{"formula": "Hf3O8Zr", "sg": "P-42m", "case": "(001) plane strained biaxially by -0.75%", "xc": "r2SCAN", "unit-cell edge length a [angstrom]": 5.029, "cell parameter along the c axis [angstrom]": 5.227, "mass per unit volume [g/cm^3]": 9.479, "average distance from each atom to its closest neighbor [angstrom]": 2.052, "minimum first-shell distance around Zr [angstrom]": 2.068, "longest Zr–neighbour distance in the first coordination sphere [angstrom]": 2.068}
{"formula": "double perovskite O6Pb2SbSc", "xc": "SevenNet-0 (machine-learned potential)", "E_f [eV per atom]": -1.89}
{"formula": "Ag3CuS2", "sg": "Ibam", "xc": "PBEsol", "hole effective mass (harmonic mean over directions) [m_e]": 0.999}
{"formula": "famatinite Cu3S4Sb", "sg": "I-42m", "case": "(001) plane strained biaxially by +1.5%", "xc": "PBEsol", "strain energy per atom [meV atom⁻¹]": 1.980, "average in-plane stress (tensile positive) [GPa]": 1.146}
{"formula": "GeHfN2", "sg": "R-3m", "xc": "PBE0", "calculated smallest valence-to-conduction band gap at the same k-point [eV]": 2.331}
{"formula": "MnPTe3", "case": "isolated sheet", "xc": "PBE", "electronic density of states near the Fermi level (within about 0.2 eV) [states/eV per atom]": 0.447, "electron spin polarization in an energy window around EF [%]": 54.39, "average in-plane Young's modulus of the sheet [N/m]": 36.75, "largest single-site spin moment (m_max) [μB]": 3.920}
{"formula": "S4VW", "case": "isolated sheet, isotropic in-plane strain of +1.5%", "xc": "PBE", "vacuum work function [eV]": 5.89}
{"formula": "S5Ta2", "sg": "Pmm2", "xc": "MACE-MPA-0 (machine-learned potential)", "volume per atom [A^3/atom]": 22.6}
{"formula": "CoCuSb6", "sg": "Pmn21", "case": "under uniaxial strain of +3% in the [010] direction", "xc": "PBE+D3(BJ)", "longest Co–neighbour distance in the first coordination sphere [angstrom]": 2.694, "average transverse strain [%]": -1.359}
{"formula": "zincblende zinc oxide", "case": "(111) plane strained biaxially by -1%", "xc": "LDA+U", "remark": "without LO-TO splitting", "highest Γ-point phonon frequency [cm-1]": 437, "observed": "ZnO (P63mc): highest zone-centre phonon 552 cm⁻¹ (the silent B1 mode, at 10 K, by inelastic neutron scattering, on a single crystal)"}
{"formula": "AlPt2", "sg": "P63/mmc", "xc": "SevenNet-l3i5 (machine-learned potential)", "modulus of rigidity (Hill average) [GPa]": 27.12, "modulus of elasticity (Hill average) [GPa]": 77.82, "isotropic Poisson ratio (VRH)": 0.435, "polycrystalline longitudinal elastic wave velocity vl [km s⁻¹]": 3.910, "polycrystalline transverse sound velocity [km s⁻¹]": 1.330, "Debye characteristic temperature from elastic data [K]": 182.4}
{"formula": "Ge2Si5Sn5", "sg": "P3m1", "xc": "PET-OMat-S (machine-learned potential)", "bulk modulus B [GPa]": 50}